Computed values

Bi2S3 (P31c), +1.6% equibiaxial strain in (0001), other strain components zero / MN12-SX / computed bandgap 1.79 eV; vs experiment: unstrained Bi2S3 (orthorhombic, Pnma): band gap = 1.3 eV
PdCu5P (P4/mmm) / PET-OMat-S (machine-learned potential) (remark: without LO-TO splitting) / highest phonon wavenumber at q = 0 (without LO–TO splitting) 304 cm⁻¹
Pt2Sn3 (P21/m) / r2SCAN meta-GGA / shortest Pt–neighbor distance in the first coordination shell 2.660 Å / distance from platinum to the furthest atom in its first coordination sphere 3.391 Å
Ru4CuAl5 (P4/mmm), under uniaxial strain of +3% in the [100] direction / r2SCAN meta-GGA / mean atomic volume 13.4 Å3/atom
Ba2LaCoO6 (Fm-3m), (001) biaxial strain, ε = -1% / r²SCAN+SOC / magnetic moment 0.20 Bohr magnetons per atom
SnSi4CGe4 (I-4m2), strained +6.75% in shear between [110] and [001] / HSE06 hybrid DFT / density of states N(E) averaged over approximately EF ± 0.2 eV 0.068 states/eV per atom
Fe3N2 (R-3c) / DFT (PBEsol) / crystallographic density Dx 7.762 g/cm3 / mean nearest-neighbour distance 1.849 Å / a 4.695 Å / cell parameter along the c axis 13.15 Å / Fe-site bond length averaged over the 4 nearest neighbours 1.905 Å
Pb2CdBeSe4 (P3m1) / PBE0 / computed bandgap 1.81 eV
Au8In2SnPbSb4 (Cmmm) / HSE06 hybrid DFT / mean atomic volume 23.4 Å3/atom
Ni3S (C2/m), +3.6% shear strain between [010] and [100] / SCAN+rVV10 / density of states N(E) averaged over approximately EF ± 0.2 eV 0.921 states/eV per atom
Ca2InAgTe4 (P2/m) / PET-MAD-S 1.6 (machine-learned potential) / B0 42 GPa
wurtzite-derived BeSiN2, (001) biaxial strain, ε = +1.5% / r2SCAN meta-GGA / mean atomic volume 8.6 Å3/atom; vs experiment: unstrained BeSiN2 (Pna21): volume = 8.36 Å³/atom (diffraction)
Tl2CuAuI6 (I4/mmm) / PET-OMAD-S (machine-learned potential) (remark: without LO-TO splitting) / highest phonon wavenumber at q = 0 (without LO–TO splitting) 251 cm⁻¹
C4H5N3O2 (P1), under uniaxial strain of +1% in the [010] direction / rVV10 (remark: doubtful) / electron band mass 2.99 m_e
CuGeS3 (P2_1/m) / r2SCAN meta-GGA / computed bandgap 0.00 eV
Sc4SbS2 (Cmcm), -4.5% biaxial strain in the (001) plane, other dimensions held / HISS / computed bandgap 0.00 eV